Formula & expt. & Functional & Volume [Å³/atom] \\
\hline
cubic scandium oxide & volume 11.80 Å³/atom (diffraction) & r²SCAN & 11.9 \\
eulytite-type bismuth germanate & volume 15.22 Å³/atom (diffraction) & HSE06 & 15.7 \\
layered cesium antimony iodide & volume 45.73 Å³/atom (diffraction) & LDA & 41.6 \\
orthorhombic perovskite sodium manganese trifluoride & volume 12.76 Å³/atom (diffraction) & PBE+D3 & 12.8 \\
goslarite (ZnSO$_{4}$·7H$_{2}$O) & - & rVV10 & 8.9 \\
phenakite-type FLiBe & volume 10.82 Å³/atom (diffraction) & PET-MAD (a learned potential that was trained on r2SCAN), at its own relaxed structure and not DFT's & 10.7 \\
B20 RuGe & - & r²SCAN & 14.4 \\
half-Heusler LuPtBi & - & revPBE & 25.3 \\